Calculated properties

## MnCoB8 (space group P21212)
DFT-r2SCAN results
magnetic moment: 0.25 μB/atom

## TlLuTe₂ (space group R3̄m)
r2SCAN+rVV10 results
shear modulus: 23 GPa
E-modulus: 58 GPa

## BaNdV₂O₆ (space group Fm3̄m)
DFT-PBE results
formation energy from the elements: -2.72 eV/atom

## delafossite AgTaN₂ (space group R3̄m)
DFT-HSE06 results
theoretical band gap E_g: 1.77 eV

## LiBH₄ (space group Cc)
DFT-r2SCAN results
r2SCAN high-frequency relative permittivity: 2.49

## MnCrO₃ (space group Ibca)
DFT-r2SCAN results
density: 5.08 g/cc
cohesive energy per atom: 5.25 eV/atom

## Sr₂NiUO₆ (space group R3̄)
r2SCAN+U results
mean atomic volume: 13.6 Å³ per atom

## ZrVCl₆ (space group P3̄1c)
r2SCAN+U+rVV10 results
density: 2.99 g/cc
energy above the convex hull of competing phases: -13 meV/atom

## Y₉Ni₂As₅Se₄ (space group R3̄m)
DFT-r2SCAN results
mean atomic volume: 22.4 Å³ per atom

## MgCu₂Al (space group Fm3̄m)
DFT-PBE results
bulk modulus K: 95 GPa

## Ba₂Al₃Si (space group P6̄m2)
DFT-r2SCAN results
formation energy from the elements: -0.34 eV/atom

## FeOCl (space group Pmn2₁)
r2SCAN+U results
magnetic moment: 0.00 μB/atom

## Rb₅NaSe₃ (space group Amm2)
G0W0 from r2SCAN, before the exciton results
theoretical G0W0 band gap without excitonic effects: 3.61 eV

## ZnFe₂TcO₆ (space group R3)
r2SCAN+U results
density: 5.87 g/cc
energy above the convex hull of competing phases: 32 meV/atom

## Ruddlesden-Popper Eu₂TiO₄
DFT-PBEsol results
f-electron excitation energy to the unoccupied bands in the Hubbard-I approximation: 1.7 eV

## Fe₂VO₅F (space group Pmn2₁)
r2SCAN+U results
theoretical min. direct gap: 2.05 eV

## EuTiO₃Cl (space group C2/m)
DFT-r2SCAN results
mean atomic volume: 15.4 Å³ per atom

## Al₂CrSe₄ (space group C2/m)
DFT-r2SCAN results
magnetic moment: 0.00 μB/atom

## Co₉NiH₂ (space group R3̄m)
DFT-r2SCAN results
mean atomic volume: 9.4 Å³ per atom

## Y₃SbSe₆ (space group P2₁/m)
r2SCAN+rVV10 results
mean atomic volume: 29.0 Å³ per atom

## Na₂LiLuI₆ (space group C2)
DFT-r2SCAN results
magnetic moment: 0.00 μB/atom

## Rb₂Mn₃S₄ (space group Ibam)
DFT-r2SCAN results
mean atomic volume: 24.7 Å³ per atom

## CsTa(BO₃)₂ (space group R3̄m)
DFT-r2SCAN results
mean atomic volume: 14.3 Å³ per atom
measured: CsTa(BO3)2 (Pmn21): volume 14.41 Å³/atom (diffraction)

## Zr2AgB2 (space group P63/mmc)
DFT-r2SCAN results
magnetic moment: 0.12 μB/atom

## LuVF₆ (space group Imma)
r2SCAN+U results
remark: the magnetic order is undecided
magnetic moment: 0.25 μB/atom

## CsRbAu2 (space group C2/c)
PBE0 results
E_g^PBE0: 2.24 eV

## RbCrF₃ (space group P3₁21)
r2SCAN+U+rVV10 results
formation energy from the elements: -2.88 eV/atom

## LaPt5Ge (space group R-3m)
DFT-r2SCAN results
magnetic moment: 0.00 μB/atom

## MnFeO₄ (space group Cmcm)
r2SCAN+U results
maximum magnetic moment on an individual atom: 3.91 Bohr magnetons
magnetic polarization J: 0.50 T
energy gain of the FM state over the most stable alternative spin configuration: -140 meV per magnetic atom

## RhTeBr (space group P2/m)
r2SCAN+rVV10 results
density: 7.20 g/cc
cohesive energy per atom: 3.57 eV/atom
DOS at E_F: 0.444 per eV per atom

## Pr4N2Se3 (space group C2/c)
HSE06, on r2SCAN's cells results
remark: 4f levels left out
linear pressure coefficient of E_g from HSE06: -21 meV per GPa
HSE06 hydrostatic gap deformation potential ∂E_g/∂ln V: 1.40 eV

## MgPt3 (space group Pm-3m)
DFT-PBE results
shear modulus: 78 GPa
E-modulus: 205 GPa